Crystal & Space group & Case & Functional & Theoretical Eg [eV] & experiment \\
\hline
Pt2Cu3Al5 & P4/mmm & +1.2% uniaxial strain along [110] & HSE06 hybrid DFT & 0.00 & - \\
orthorhombic tin selenide & Pnma & +2.4% shear deformation between [100] and [010] & DD-RSH-CAM & 0.96 & unstrained SnSe (orthorhombic layered (GeS type), Pnma): band gap 0.8 eV (single crystal, 300 K, optical reflectance) \\
Al5InAs5Sb & Cm & +1.6% axial strain along [010] at fixed cross-section & r2SCAN meta-GGA & 1.45 & - \\
AlGa4PN6 & R3 & in the unit cell of Ga4AlBN6 & DFT (PBEsol) & 1.68 & - \\
ZnHgSSe & P63mc & - & DFT-LDA & 0.00 & - \\
MnMgGe & I4mm & - & PBEsol+SOC & 0.00 & - \\
Ga2BN3 & Imm2 & - & HSE06 hybrid DFT & 4.10 & - \\
VTeS & P2/m & spins alternating (010) planes & HSE06+D3(BJ) & 0.00 & - \\
B2PAs & I-42d & - & WC & 1.09 & - \\
Ba3Ga2O6 & I4/mmm & at 5 GPa & MGGAC & 1.69 & - \\
Be2BO3H & R-3c & -3% biaxial strain in the (0001) plane & HSEsol & 7.69 & - \\
In7GaSb8 & P-4m2 & - & DFT-LDA & 0.00 & - \\
Cd3BeS2Se2 & R3m & - & TPSSh & 1.75 & - \\
TiHfSSe2Te & Pm & +2.25% shear deformation between [001] and [010] & rev-vdW-DF2 & 0.00 & - \\
CrPTe3 & C2/m & under biaxial strain of +2% in the (001) plane, other dimensions fixed & rev-vdW-DF2 & 0.00 & - \\
HfSnO4 & Cmmm & - & r2SCAN meta-GGA & 3.05 & - \\
dimanganese phosphide & P63/mmc & - & HISS & 0.00 & Mn2P (P-62m): band gap 0 eV (a metal, no gap) \\
Hf2Nb2Ge3 & R-3m & - & r2SCAN meta-GGA & 0.00 & - \\
barium zirconium selenide & I4/mcm & - & HSE06 hybrid DFT & 1.29 & - \\
In3B5P6As2 & R3m & - & HSE06 hybrid DFT & 0.00 & - \\
Cd2Cu2Cs2Se3S & Cm & uniaxially strained by +2.25% along [100] & M06-SX & 3.07 & - \\
GaAlLi2K4P4 & I222 & biaxially strained by -1.5% in the (001) plane & HSE06 hybrid DFT & 2.55 & - \\
Be3Pb3S2Se4 & Cm & uniaxially strained by -1.5% along [010] & r2SCAN meta-GGA & 1.24 & - \\
AlGa3S4I4 & Cm & - & DSH & 2.99 & - \\
HfIn2Cl6 & P-3m1 & - & r²SCAN+rVV10 & 3.21 & - \\
ordered MgSe0.5S0.5 & P-4m2 & uniaxially strained by -1% along [100] & DFT (PBEsol) & 2.67 & - \\
Zr5Si2C3 & R-3m & in the unit cell of Zr5Ga2C3 & HSE06 hybrid DFT & 0.00 & - \\
PbMg2SeTe2 & Cm & - & HSE06 hybrid DFT & 2.00 & - \\
Zr2CoNiBi2 & P-4m2 & - & WC & 0.00 & - \\
InZnPO & Pmc21 & -2.25% axial strain along [100] at fixed cross-section & r2SCAN meta-GGA & 0.00 & - \\
SnY2Te4 & Cm & under an applied pressure of 2 GPa & HSE06 hybrid DFT & 0.89 & - \\
Sn2NbS3Te2Se & Cm & - & PBEsol+DMFT & 0.00 & - \\